Computed values

YTh₂(0001) surface (space group P3̄m1, no. 164) by RPA, on RPBE's structures => adsorption energy of OH in the random phase approximation -2.93 eV
NiNb2O6 (space group P42/mnm) by r2SCAN+U => calculated min. direct gap 2.69 eV [lab value: NiNb2O6 (columbite-type orthorhombic, Pbcn): band gap 2.2 eV]
Pd₁₅PtSn₄ (space group P4/mmm, no. 123) by DFT-r2SCAN => ΔHf -0.40 eV per atom
HgCdTe₂ (space group I4̄2d, no. 122) by DFT-r2SCAN => average volume per atom 35.4 Å^3/atom
Gd₃YO₆ (space group R3̄, no. 148), ion: H, by: interstitial, directions: 3 by a learned potential (on structures that it relaxed and DFT didn't) => 3D migration barrier of interstitial H (machine-learning potential) 0.73 eV
Mg₆Ni₁₆Ge₇(110) surface (space group Fm3̄m, no. 225), ISPIN = 1 by DFT-r2SCAN => surface energy γ 1.62 J m⁻²
W3Mo (space group Fm-3m) by r2SCAN+rVV10 => ΔHf 0.00 eV per atom
Ga₂AlN₃ (space group Imm2, no. 44) by a fit to the RPA's screening (on r2SCAN's bands) => range-separation parameter μ 1.41 Å⁻¹
half-Heusler ScPtSb by r2SCAN+rVV10, without spin-orbit coupling, averaged at 300 K, over all directions => average hole effective mass 0.35 mₑ
Nb₃Ru₄Zn (space group P4/mmm, no. 123) by DFT-r2SCAN => K0 245 GPa
Y₆MnBi₂ (space group P6̄2m, no. 189) by DFT-r2SCAN => lowest antisite pair formation energy 1.62 eV
AlTaO4 (space group C2/m), start: r²SCAN by GW (G0W0 from r2SCAN) => calculated bandgap energy 6.71 eV
BaV₂O₆ (space group C222, no. 21) by DFT-r2SCAN => ρ 3.92 g/cc, energy relative to the most stable decomposition products -12 meV/atom, E_coh per atom 6.00 eV per atom
γ-TeO₂ (space group P2₁2₁2₁, no. 19) by DFT-HSE06 (remark: without LO-TO splitting) => maximum zone-center phonon frequency (no LO-TO splitting) 843 cm^-1 [lab value: TeO2 (alpha-TeO2 tetragonal, P41212): highest zone-centre phonon 784 cm⁻¹ (single crystal, polarized Raman)]
LiBeP (space group F4̄3m, no. 216) by DFT-HSE06 => calculated bandgap energy 1.76 eV
HfIrTe4 (space group Pmn21), (001) surface by r2SCAN+D4 => surface energy γ 0.16 J m⁻²
Ca₃SnTe₄(001) surface (space group P4/mmm, no. 123) by DFT-r2SCAN => surface energy γ 0.28 J m⁻²
Tm₂TeS₂ (space group Immm, no. 71), start: r²SCAN by G0W0 from r2SCAN (remark: 4f levels left out) => minimum over k of Ec(k) − Ev(k) in r2SCAN-based G0W0 3.43 eV, energy of the minimum direct gap above Eg in r²SCAN-based G₀W₀ 0.37 eV
GaAl₂N₃ (space group Cm, no. 8) by DFT-HSE06 => calculated bandgap energy 4.68 eV [lab value: GaAl2N3 (alloy, P63mc): band gap 4.87 eV (film, optical transmittance and reflectance)]
Ag₂₄TaSb₇S₃₂(010) surface (space group Cm, no. 8) by DFT-r2SCAN (remark: perhaps lowered by a distortion) => surface energy γ 0.39 J m⁻²
La₄Te₂Br₃ (space group P3̄m1, no. 164) by optB86b-vdW => ρ 5.94 g/cc, energy relative to the most stable decomposition products 47 meV/atom, N(EF) 0.71 per eV per atom
Ag₁₆Cu₈PtO₄(PO₄)₇(111) surface (space group P1, no. 1) by DFT-r2SCAN (remark: may be polar) => surface energy γ 0.45 J m⁻²
Ca₃Pd₂Sn₂ (space group Pbcm, no. 57) by r2SCANh => ρ 5.43 g/cc, energy relative to the most stable decomposition products -26 meV/atom
LiScNiSn (space group F4̄3m, no. 216) by DFT-r2SCAN => ρ 6.12 g/cc, energy relative to the most stable decomposition products -56 meV/atom, E_coh per atom 4.01 eV per atom
2H-BaNiO3 (space group P63/mmc) by r2SCAN+U => ΔHf -1.88 eV per atom
NiGe₆₄ (space group R3̄m, no. 166), Mnᵢ defect by DFT-r2SCAN => binding energy for single-Mn insertion -1.92 eV, effective volume of one added manganese atom 16.9 Å^3, change in the cell's net magnetic moment due to a single manganese interstitial 4 Bohr magnetons
Ba₇Zn₈W(CO₃)₈F₁₆ (space group P1, no. 1) by DFT-r2SCAN (remark: the magnetic order is undecided) => largest site-resolved magnetic moment 1.81 Bohr magnetons, saturation magnetisation μ_0M_s 0.06 T, energy of the lowest non-ferromagnetic order relative to the ferromagnetic state 0.0 meV per magnetic atom
ilmenite-type MgGeO₃ (space group R3̄, no. 148) by DFT-r2SCAN => high-frequency dielectric constant ε∞ (r2SCAN) 3.38
Ruddlesden-Popper Ba₂ZrO₄ (space group I4/mmm, no. 139) by DFT-r2SCAN (remark: no self-trapped carrier was found) => stabilization energy due to electron self-trapping 0.00 eV
MnPS₃ (space group C2/m, no. 12) by r2SCAN+rVV10 => largest site-resolved magnetic moment 4.33 Bohr magnetons, saturation magnetisation μ_0M_s 0.00 T, energy of the lowest non-ferromagnetic order relative to the ferromagnetic state -59 meV per magnetic atom [lab value: ordered moment 4.43 μB (for Mn, by neutron diffraction)]
wurtsalt ZnZrN2 (space group P3m1) by DD-RSH-CAM with spin-orbit coupling => calculated DD-RSH-CAM minimum direct gap minus fundamental gap 0.66 eV
Hf₄SiN₂ (space group Cmcm, no. 63), neutral V_N defect by DFT-r2SCAN => change in total supercell magnetisation on introducing a vacancy 0.00 Bohr magnetons